DFT results

compound	space group	system	method	remark	result	observed
H in Cu with 100 ppm Mo at 240 °C	-	-	VASP (PBEsol)	-	migration barrier 0.410 eV; trap-site binding energy 0.191 eV; common logarithm of the apparent Sieverts' law solubility coefficient in mol/(m³ √Pa) -3.12; log₁₀[Φ/(mol m⁻¹ s⁻¹ Pa^(−1/2))] -13.45	-
Cs2AgRhCl6	Fm-3m	interstitial H	r2SCAN+rVV10, against HSE06's band edges	-	donor level below the CBM 0.46 eV; acceptor level above the VBM 1.98 eV; energy separation between the deepest defect level and the nearest band edge 0.46 eV	-
BBa2Cl2Pt2	I4/mmm, No. 139	temperature: 300	PET-OMat, anharmonic (SCPH), at 300 K, on a structure that the potential relaxed and DFT didn't	-	V(300 K) from SCPH with an ML potential 25.46 Å³/atom	-
YBF	P-3m1	-	r2SCAN+rVV10	the magnetic order is undecided	highest magnetic moment on any atom 0.04 μ_B; saturation magnetization 0.04 T; magnitude of the spin polarisation of the Fermi-level density of states 22 %; ferromagnetic stabilization energy relative to the lowest competing magnetic order 3 meV per magnetic atom	-
BaHgO2	R-3m, No. 166	-	r2SCAN+rVV10	-	magnetization M 0.00 μ_B/atom	-
Al2La	P4/nmm, No. 129	-	DFT-r2SCAN	-	calculated band gap 0.00 eV	Al2La (Fd-3m): band gap 0 eV (a metal, no gap)
GaSe, doped with 10^18 cm⁻³ Cd, grown at 900 °C with anion share 0.77	-	-	VASP (PBEsol with hybrid band edges)	in holes, at the solubility limit	log₁₀(doping limit/cm⁻³) 16.30	-
Au/Pd(100) (ε = −2%, T = 370 K, F = 3 ML/s)	-	-	PBE barriers and bonds in kinetic Monte Carlo	-	log₁₀ of the island density N in cm⁻² 12.66; relative exposed seed area (1 ML deposited) 4.95 %	-
C4Ta3Zr	Cmmm, No. 65	-	DFT-r2SCAN	-	average volume per atom 11.5 Å³/atom	-
CdTe incorporating 10% ZnTe and 10^18.9 lithium atoms per cm³, grown at 1000 °C with anion share 1 under a hydrogen pressure of 10^0 bar and subsequently heat-treated at 600 °C	-	-	VASP (PBEsol)	-	base-10 logarithm of the hole concentration per cm³ 19.17; acceptor transition level relative to the VBM 0.0493 eV; decimal logarithm of the compensation charge density in cm⁻³ 16.94; log₁₀ of the solubility C_sol in cm⁻³ 21.39; supersaturation expressed as a chemical potential difference -0.678 eV	-
Ge2KNi2(001) surface	I4/mmm, No. 139	no spin	r2SCAN+rVV10	-	surface energy σ 0.50 J m⁻²	-
HfMoS	P4/nmm, No. 129	-	r2SCAN+rVV10	-	crystallographic density Dx 9.74 g/cc; formation energy with respect to competing phases 146 meV/atom; cohesion energy 6.27 eV/atom; DOS(EF) 0.29 per eV per atom	-
CaHgO2	R-3m	-	r2SCAN+rVV10	-	average volume per atom 17.0 Å³/atom	-
CrHg2O4	P2/c, No. 13	-	r2SCAN+rVV10	-	average volume per atom 17.5 Å³/atom	-
Cs2F6Zr	P-3m1, No. 164	element: F, temperature: 800, vacancies: 0	PET-MAD, by classical dynamics	an upper limit	log10 of the F tracer diffusivity (or its upper bound) at 800 K in the defect-free crystal from universal MLIP molecular dynamics -8.34 cm²/s; decimal logarithm of the perfect-crystal fluorine-ion conductivity at 800 K (universal-potential molecular dynamics, estimate or upper limit) -3.49 S/cm	-
GaIrLaSn2	P4/nmm, No. 129	-	DFT-r2SCAN	-	formation energy per atom -0.62 eV/atom	-